Calculated properties

When Ag2Te in P63/mmc is calculated with PBEsol, the volume is 24.2 A^3/atom. In experiments on Ag2Te (P21/c), the volume is 22.56 Å³/atom (297 K, diffraction). We ran LDA on diindium pentatelluride in C2/m (under uniaxial strain of +1.5% in the [010] direction) and found that its volume is 31.8 A^3/atom. When unstrained In2Te5 (C2/c) is measured, the volume is 35.19 Å³/atom (diffraction).